delafossite AlCuO2 (#166) by r2SCAN => atomic volume 9.9 A^3/atom [experiment: volume 10.04 Å³/atom (diffraction)]